Calculations on MgCdSe2 in P3m1 with r²SCAN and r²SCAN+rVV10 yield an electronic permittivity of 5.16, an ionic permittivity of 2.80, a refractive index of 2.27, a birefringence of 0.003, a reflectance below the gap of 0.151 and an electronic polarisability of 15.1 Å³ per formula unit.
Calculations on CaNaO9P3 in No. 2 with r2SCAN meta-GGA yield an electronic permittivity of 2.49, an ionic permittivity of 3.61, a refractive index of 1.58, a birefringence of 0.029, a reflectance below the gap of 0.050 and an electronic polarisability of 13.8 Å³ per formula unit.
Calculations on F6MgSrZn in No. 163 with r2SCAN meta-GGA yield an electronic permittivity of 2.07, an ionic permittivity of 4.62, a refractive index of 1.44, a birefringence of 0.010, a reflectance below the gap of 0.032 and an electronic polarisability of 7.84 Å³ per formula unit.
With HSE06 hybrid DFT, we obtain for Ba3P2S8 in P-3m1 an electronic permittivity of 4.67, a refractive index of 2.16, a birefringence of 0.026, a reflectance below the gap of 0.135 and an electronic polarisability of 43.3 Å³ per formula unit.
With HSE06 hybrid DFT, we obtain for GeO16Si7 in No. 152 an electronic permittivity of 2.40, a refractive index of 1.55, a birefringence of 0.009, a reflectance below the gap of 0.046 and an electronic polarisability of 23.2 Å³ per formula unit.
Calculations on Cl4SrZn in No. 88 with HSE06 hybrid DFT yield an electronic permittivity of 2.96, a refractive index of 1.72, a birefringence of 0.018, a reflectance below the gap of 0.070 and an electronic polarisability of 14.1 Å³ per formula unit.
With r²SCAN+U and HSE06, we obtain for FeNaO2 in No. 92 an electronic permittivity of 3.45, an ionic permittivity of 3.60, a refractive index of 1.86, a birefringence of 0.046, a reflectance below the gap of 0.090 and an electronic polarisability of 5.96 Å³ per formula unit.
With r²SCAN and r²SCAN+rVV10, we obtain for PbO in Pmn21 an electronic permittivity of 6.63, an ionic permittivity of 27.2, a refractive index of 2.57, a birefringence of 0.235, a reflectance below the gap of 0.194 and an electronic polarisability of 5.85 Å³ per formula unit. When PbO (phase not stated) is measured, the refractive index is 2.61 (average) and the size of the birefringence is 0.13.
Calculations on Ni2O7Sc2 in No. 227 with HSE06 hybrid DFT yield an electronic permittivity of 8.62, a refractive index of 2.94, a birefringence of 0.000, a reflectance below the gap of 0.242 and an electronic polarisability of 18.1 Å³ per formula unit.
With r2SCAN meta-GGA, we obtain for AlCuS4Zn2 in No. 121 an electronic permittivity of 5.72, an ionic permittivity of 2.58, a refractive index of 2.39, a birefringence of 0.010, a reflectance below the gap of 0.168 and an electronic polarisability of 22.1 Å³ per formula unit.
Calculations on Mg3HgTe4 in P-43m with r²SCAN and r²SCAN+rVV10 yield an electronic permittivity of 6.30, an ionic permittivity of 3.69, a refractive index of 2.51, a birefringence of 0.000, a reflectance below the gap of 0.185 and an electronic polarisability of 41.1 Å³ per formula unit.
Calculations on CrF4In in No. 15 with HSE06 hybrid DFT yield an electronic permittivity of 3.65, a refractive index of 1.91, a birefringence of 0.184, a reflectance below the gap of 0.098 and an electronic polarisability of 9.59 Å³ per formula unit.
With HSE06 hybrid DFT, we obtain for AlGaSe4Zn in No. 82 an electronic permittivity of 5.92, a refractive index of 2.43, a birefringence of 0.029, a reflectance below the gap of 0.174 and an electronic polarisability of 25.1 Å³ per formula unit.
Calculations on GaGd3MnS7 in No. 173 with r²SCAN and HSE06 yield an electronic permittivity of 6.55, an ionic permittivity of 10.1, a refractive index of 2.56, a birefringence of 0.040, a reflectance below the gap of 0.192 and an electronic polarisability of 39.5 Å³ per formula unit.
Calculations on beta-Cl4Re in No. 13 with HSE06 hybrid DFT yield an electronic permittivity of 4.36, a refractive index of 2.09, a birefringence of 0.408, a reflectance below the gap of 0.124 and an electronic polarisability of 15.0 Å³ per formula unit.
Calculations on double perovskite Ba2CaIrO6 with PBEsol+U (remark: has imaginary modes) yield an electronic permittivity of 7.63, a refractive index of 2.76, a birefringence of 0.000, a reflectance below the gap of 0.219, an electronic polarisability of 23.6 Å³ per formula unit and a highest polar longitudinal frequency of 701 cm-1.
Calculations on CrLaS3 in No. 62 with r²SCAN and PBEsol+U yield an electronic permittivity of 11.5, an ionic permittivity of 9.67, a refractive index of 3.39, a birefringence of 0.355, a reflectance below the gap of 0.296 and an electronic polarisability of 18.4 Å³ per formula unit.
With r2SCAN meta-GGA, we obtain for RbLiS in P4/nmm an electronic permittivity of 3.51, an ionic permittivity of 4.42, a refractive index of 1.87, a birefringence of 0.033, a reflectance below the gap of 0.092 and an electronic polarisability of 7.68 Å³ per formula unit.
Calculations on AuRhSe2 in No. 166 with r2SCAN meta-GGA yield an electronic permittivity of 13.8, an ionic permittivity of 0.82, a refractive index of 3.71, a birefringence of 0.290, a reflectance below the gap of 0.331 and an electronic polarisability of 17.0 Å³ per formula unit.
Calculations on O4SnTi in No. 65 with r2SCAN meta-GGA (remark: has imaginary modes) yield an electronic permittivity of 5.24, a refractive index of 2.29, a birefringence of 0.292, a reflectance below the gap of 0.154, an electronic polarisability of 9.44 Å³ per formula unit and a highest polar longitudinal frequency of 805 cm-1.
Calculations on InNaO6Si2 pyroxene with HSE06 hybrid DFT yield an electronic permittivity of 2.80, a refractive index of 1.67, a birefringence of 0.007, a reflectance below the gap of 0.063 and an electronic polarisability of 10.4 Å³ per formula unit. As measured, it has a refractive index of 1.693 (at 589 nm, petrographic microscope).
With r²SCAN and r²SCAN+rVV10, we obtain for UH12C8O6 in No. 2 an electronic permittivity of 2.89, an ionic permittivity of 1.31, a refractive index of 1.70, a birefringence of 0.168, a reflectance below the gap of 0.067 and an electronic polarisability of 22.0 Å³ per formula unit.
Calculations on As2Ca4S in No. 122 with HSE06 hybrid DFT yield an electronic permittivity of 6.98, a refractive index of 2.64, a birefringence of 0.029, a reflectance below the gap of 0.203 and an electronic polarisability of 27.3 Å³ per formula unit.
Calculations on Ca2Co3O8 in No. 2 with r²SCAN+U and HSE06 yield an electronic permittivity of 5.90, an ionic permittivity of 5.75, a refractive index of 2.43, a birefringence of 0.705, a reflectance below the gap of 0.174 and an electronic polarisability of 21.3 Å³ per formula unit.